Calculated properties

Compound  Symmetry  System  lab value  Theory  Volume per atom [Å^3/atom]
rorisite (CaFCl)  P4/nmm  -  volume 17.23 Å³/atom (diffraction)  DFT (r2SCAN)  17.1
germanium (Ge)  -  at 1.5 GPa  Ge (Fd-3m) at ambient pressure: volume 22.64 Å³/atom (298 K, diffraction)  BLYP  25.2
GePdPt3Si3  Pm  -0.5% biaxial strain in the (100) plane  -  DFT (PBE)  15.6
Mo2S8VW  Pmm2  -2.25% biaxial strain in the (100) plane  -  PBE+D3(BJ)  16.4
TaMo7  C2/m  -  -  RPBE  16.3
2H-tungsten(IV) sulfide  P63/mmc  -1.5% biaxial strain in the (0001) plane  unstrained WS2 (P63/mmc): volume 17.68 Å³/atom (diffraction)  optB88-vdW  18.0
Nb2W2Mo  C2/m  -2% biaxial strain in the (001) plane  -  DFT (LDA)  15.7
perovskite AlCTi3  -  -  -  DFT (PBEsol)  14.2
CaCu5  P6/mmm  +0.5% biaxial strain in the (0001) plane  -  PET-OMAD-S (machine-learned potential)  14.6
BaCa2F6  P-3m1  -  -  DFT (PBEsol)  15.4
indium mononitride (InN)  F-43m  -  InN (P63mc): volume 15.39 Å³/atom (diffraction)  DFT (LDA)  15.1
Li2PbTeO6  R3  -  -  DFT (PBE)  11.4
bcc beryllium  -  -  Be (P63/mmc): volume 8.11 Å³/atom (diffraction)  PET-OMat-S (machine-learned potential)  7.8
SrHfMn2Ga10  Pmmm  -  -  DFT (LDA)  16.4
HfZr2CN2  P3m1  -  -  DFT (r2SCAN)  12.2
C3Hf3N4Nb4  Cm  -1% uniaxial strain along [010]  -  SevenNet-l3i5 (machine-learned potential)  11.6
Al2SeS  P-6m2  -1.2% biaxial strain in the (0001) plane  -  PET-OMAD-S+D3(BJ) (machine-learned potential)  21.4
ScBa2Cu3O7  Pmmm  at 8 GPa  -  DFT (r2SCAN)  12.0
InBSbAs  R3m  -  -  DFT (r2SCAN)  21.8
CaFeO6SrZr  F-43m  -  -  PET-OMat-S (machine-learned potential)  12.9
CNiSi  F-43m  -  -  DFT (PBEsol)  10.4
ordered Ga0.5In0.5Sb  Ima2  -  -  DFT (PBEsol)  31.6
AlFe3H  Pm-3m  -2.4% uniaxial strain along [110]  -  DFT (PBEsol)  9.5
Mn3Ni2PtSb3  P3m1  -  -  DFT (PBEsol)  17.4